Simulation summary

According to r2SCAN+rVV10, NbSe2Br2 [C2/m] has a V/N of 25.7 Å^3/atom. Experimentally, it has a volume of 25.58 Å³/atom (293 K, diffraction). According to r2SCAN + spin-orbit coupling, electrons as charge carriers in SrMgSn [Pnma] (remark: The undoped crystal's own electrons and holes change the coefficient by 10 μV/K or more up to 10²⁰ per cm³ at 300 K, up to 10²⁰ at 600 K and up to 10²⁰ at 900 K, and the second set's often at heavier doping and lower temperature too. Those values hang on the overlap, and on giving electrons and holes the same relaxation time. r2SCAN can close a real gap. HSE06 gives these bands no gap) has a Seebeck coefficient (1e+18 cm⁻³ doping, 300 K) of -34 μV K⁻¹, a Seebeck coefficient (1e+19 cm⁻³ doping, 300 K) of -71 μV K⁻¹, a Seebeck coefficient (1e+20 cm⁻³ doping, 300 K) of -126 μV K⁻¹ and a Seebeck coefficient (1e+21 cm⁻³ doping, 300 K) of -43 μV K⁻¹. At the HSE level, the XPS Ga 2p3/2 signal of chalcopyrite CuGaS2 shows a binding energy with respect to the top of the valence band of 1114.26 eV. At the r²SCAN level, TmPt2Si [Pnma] shows a square root of the mean-square Fermi velocity of 0.41 ×10⁶ m/s, an Allen–Dynes logarithmically averaged phonon energy of 11 meV, a λ-weighted rms phonon frequency √⟨ω²⟩ of 18 meV, an EPC constant λ × second moment of the phonon energy ⟨ω²⟩ of 140 meV², an energy below which phonons contribute 50% of the EPC constant λ of 10 meV and a highest phonon energy ħω_max of 46 meV. At the r²SCAN level, Ti2Ni2InSb [I-42d] (at 600 K) shows a median mean free path of heat carriers of 46 nm, a median group velocity of heat-carrying phonons of 2.9 km s⁻¹ and a median lifetime of heat-carrying phonons of 14 ps. At the r2SCAN+rVV10 level, CsMgCl3 [P6_3/mmc] (at 300 K) shows a phonon thermal conductivity (κph) of 1.8 W/(m K), an isotopically pure κph of 1.8 W/(m K), a κph with boundary scattering for 100 nm grains of 1.6 W/(m K), a lattice thermal diffusivity (D_lat) of 1.3 mm²/s, a heat capacity at constant volume (Cv) of 1.42 MJ/(m³ K) and a heat-capacity-weighted relative anharmonic linewidth (% of phonon frequency) of 4.4. According to HSE, KMnCl3 [Pnma] has a high-frequency relative permittivity of 2.95, an optical refractive index of 1.72, a double refraction of 0.006, a sub-bandgap reflectance of 0.070 and an electronic polarizability of 11.7 Å³ per formula unit. According to r2SCAN+U, Ca2MnVO7 [Cm] (remark: without LO-TO splitting) has a highest phonon wavenumber at q = 0 (without LO–TO splitting) of 925 cm-1. At the r2SCAN+rVV10 level, matlockite-type BaBrF [P4/nmm] (at 600 K) shows a median mean free path of heat carriers of 6.2 nm, a median group velocity of heat-carrying phonons of 1.8 km s⁻¹ and a median lifetime of heat-carrying phonons of 3.6 ps. According to r²SCAN, SrCoOSe [P6_3mc] (at 600 K) has an upper cut-off frequency enclosing 50% of the integrated spectral thermal conductivity κ(ω) of 69 cm-1 and an upper cut-off frequency enclosing 90% of the integrated spectral thermal conductivity κ(ω) of 138 cm-1. According to r2SCAN+rVV10, BaGa2Se2S2 [Cccm] (at 600 K) has an upper cut-off frequency enclosing 50% of the integrated spectral thermal conductivity κ(ω) of 39 cm-1 and an upper cut-off frequency enclosing 90% of the integrated spectral thermal conductivity κ(ω) of 151 cm-1. According to r²SCAN, Tm2ZnS4 [Pnma] (at 600 K) has a κL along a of 1.7 W/(m K), a LTC along the b-axis of 2.4 W/(m K) and a κph ∥ c of 2.4 W/(m K). At the r2SCAN + spin-orbit coupling level, hole carriers in chalcopyrite AgAlSe2 shows a Seebeck coefficient (1e+18 cm⁻³ doping, 300 K) of 575 μV K⁻¹, a Seebeck coefficient (1e+19 cm⁻³ doping, 300 K) of 383 μV K⁻¹, a Seebeck coefficient (1e+20 cm⁻³ doping, 300 K) of 224 μV K⁻¹ and a Seebeck coefficient (1e+21 cm⁻³ doping, 300 K) of 115 μV K⁻¹. At the r2SCAN+rVV10 level, CsVS2 [C2/c] (at 300 K) shows an upper cut-off frequency enclosing 50% of the integrated spectral thermal conductivity κ(ω) of 87 cm-1 and an upper cut-off frequency enclosing 90% of the integrated spectral thermal conductivity κ(ω) of 313 cm-1. According to r2SCAN + spin-orbit coupling, anti-Ruddlesden–Popper Ba4As2O (remark: The undoped crystal's own electrons and holes change the coefficient by 10 μV/K or more up to 10¹⁸ per cm³ at 900 K, and the second set's often at heavier doping and lower temperature too. Those values hang on the gap, and on giving electrons and holes the same relaxation time. r2SCAN usually makes a gap too narrow. HSE06 gives these bands a gap of 1.13 eV) has a S (undoped, 600 K) of -289 μV K⁻¹ and a S (undoped, 900 K) of -271 μV K⁻¹. At the r²SCAN level, HfTiN2 [I41/amd] shows a TCR at room temperature of 0.40 % per K, an electrical resistivity at 77 K of 3.3 micro-ohm cm, a resistivity of a 8 nm nanowire along the most favorable of the three axes at room temperature of 29 micro-ohm cm, a current-weighted MFP at room temperature of 2.8 nm, a transport relaxation time τtr (Drude model, 300 K) of 3.5 fs and a Wiedemann–Franz electronic thermal conductivity at room temperature of 28 W/(m K).